First-principles data

Within vdW-DF2, alpha-BiB3O6 in C2 is found to have a lattice constant a of 7.080 angstrom, a lattice constant b of 5.370 angstrom, a c lattice constant of 6.704 angstrom and a unit-cell angle β of 106.00 degrees. Experiment gives it a = 7.12, b = 4.995, c = 6.508 Å (four-circle X-ray diffraction, on the paper's own axes).

CeB6 in Pm-3m was studied in GGA-PBEsol, where its bulk modulus B_0 equals 179 GPa. In the lab, it shows a bulk modulus of 166 GPa (CaB6 type).

orthorhombic gadolinium scandium oxide (on the r2SCAN structure) was studied in r2SCAN with independent particles and HSE06's gap, where absorption reaches 1 per μm, where its calculated optical band gap energy equals 6.28 eV.

Within revPBE, thenardite-type silver(I) sulfate is found to have a lattice constant a of 5.373 angstrom, a lattice constant b of 11.988 angstrom and a c lattice constant of 15.082 angstrom. When it is measured, a = 5.82 Å (oF56, on the paper's own axes).

Cs2CuCl4 (cesium tetrachlorocuprate(II)) in No. 62 was studied in r²SCAN, where its cohesive energy equals 3.14 eV atom⁻¹.

Within PBE+D3, (NH4)6Sb4(SO4)3F12 in P3 is found to have a volume per atom of 10.5 Å3/atom.

Zn2GeO4 in R-3 was studied in rVV10, where its ΔH_f equals -1.65 eV atom⁻¹.

Within LDA, tetragonal TlInTe2 in I4/mcm is found to have a longitudinal sound speed c_l of 2.63 km/s, a shear-wave speed of 1.49 km/s and a characteristic Debye temperature Θ of 158 K. Experiment gives it a Debye temperature of 148 K (TlSe type).

Within vdW-DF-cx, cubic Laves phase ZrMo2 is found to have a lattice constant a of 7.541 angstrom. In the lab, it shows a = 7.591 Å (Laves).

Cu2ZnSnSe4 (copper zinc tin selenide) in No. 121 was studied in HSE06+D3, where its volume per atom equals 22.4 Å3/atom. Experiment gives it a volume of 22.93 Å³/atom (diffraction).

Bi4Ge3O12 in I-43d was studied in rVV10, where its lattice constant a equals 10.633 angstrom. In experiments on Bi4Ge3O12 (I-43d), a = 10.497 Å (diffraction).

LuAg2 in No. 139 was studied in AM05, where its lattice constant a equals 3.602 angstrom and its c lattice constant equals 9.055 angstrom. When LuAg2 (I4/mmm) is measured, a = 3.628, c = 9.113 Å (MoSi2 type).

Within LAK, Na2Ti3O7 (disodium trititanate) in No. 11 is found to have a ΔH_f of -3.05 eV atom⁻¹. As measured, it has a formation enthalpy of -3489.5 kJ/mol (298 K).

Within rev-vdW-DF2, NiB (nickel monoboride) in No. 63 is found to have a ΔH_f of -0.24 eV atom⁻¹. Experiment gives it a formation enthalpy of -46.4 kJ/mol (orthorhombic, 298 K).

Within r2SCAN0, YbB6 (ytterbium hexaboride) in No. 221 is found to have a characteristic Debye temperature Θ of 648 K. As measured, it has a Debye temperature of 274 K.

Within r2SCAN0, CaFe4Sb12 skutterudite (remark: in its own antiferromagnetic order) is found to have a magnetic moment per atom of 0.00 μ_B/atom.

Within r2SCAN+rVV10, TbPO4 in I41/amd is found to have a c33 of 387 GPa, a c44 of 76.5 GPa and a c66 of 15.6 GPa.

rock-salt cobalt monoxide was studied in r2SCAN+U (remark: in its own antiferromagnetic order), where its magnetic moment per atom equals 0.00 μ_B/atom.

Within GGA-PBE, Sc5Sn3 in No. 193 is found to have a volume per atom of 23.6 Å3/atom. Experimentally, it has a volume of 22.85 Å³/atom (diffraction).

Within r2SCAN-L, chalcopyrite silver aluminum disulfide in No. 122 is found to have a volume per atom of 21.3 Å3/atom. When it is measured, the volume is 20.80 Å³/atom (diffraction).

Within LDA, colquiriite-type lithium strontium aluminum fluoride is found to have a ΔH_f of -3.83 eV atom⁻¹.

Within AM05, tetragonal Mn2Sb in P4/nmm (remark: in its own antiferromagnetic order) is found to have a magnetic moment per atom of 0.00 μ_B/atom. Experimentally, Mn2Sb (P4/nmm) has a saturation moment per atom of 0.633 μB.

Within optB86b-vdW, KSb in No. 14 is found to have a ΔH_f of -0.48 eV atom⁻¹. Measurements on KSb (P21/c) find a formation enthalpy of -83 kJ/mol (298 K, thermochemical tables).

BaFe12O19 (barium ferrite) in No. 194 was studied in LAK, where its lattice constant a equals 5.933 angstrom and its c lattice constant equals 23.346 angstrom. When it is measured, a = 5.893, c = 23.194 Å (magnetoplumbite (M-type), 298 K).

powellite (calcium molybdenum oxide) was studied in r2SCANh, where its high-frequency dielectric constant ε_∞ equals 3.59.

Within rVV10, hexagonal chromium(I) hydride is found to have a lattice constant a of 2.688 angstrom and a c lattice constant of 4.369 angstrom. In the lab, CrH (P63/mmc) shows a = 2.719, c = 4.433 Å (powder, 8 K, neutron diffraction).

spinel MnCr2S4 in Fd-3m was studied in optB86b-vdW, where its spin magnetic moment of Mn equals 3.81 μB and its spin magnetic moment of Cr equals 2.52 μB. Experimentally, it has an ordered moment of 4.7 μB (for Mn, at 4.2 K, by neutron diffraction) and an ordered moment of 3 μB (powder, for Cr, 4.2 K, neutron diffraction).

Within r2SCANh, Cs2MgSn3Se8 in No. 19 (on the r2SCAN+rVV10 structure) is found to have a calculated energy band gap of 2.21 eV. When it is measured, the band gap is 1.92 eV (orthorhombic).

Heusler Mn2VGa in No. 225 was studied in vdW-DF2, where its spin magnetic moment of Mn equals 1.42 μB and its spin magnetic moment of V equals 0.80 μB. Experimentally, it has an ordered moment of -1.28 μB (for Mn, 295 K, neutron diffraction at room temperature) and an ordered moment of 0.7 μB (for V, with roughly 8% anti-site disorder, at 6 K, by neutron diffraction).

Within LDA, BaMnO3 in P63mc (remark: of the electrons alone, at long wavelengths) is found to have an optical refractive index of 2.61 and a birefringence of 1.11.

Within GGA-PBE, Nd3Ga3Ge2O10S3 in No. 190 is found to have a lattice constant a of 10.170 angstrom and a c lattice constant of 7.407 angstrom. When it is measured, a = 10.016, c = 7.337 Å (hexagonal, single crystal).

Within BLYP, scheelite-type strontium tungsten oxide is found to have a high-frequency dielectric constant ε_∞ of 3.35.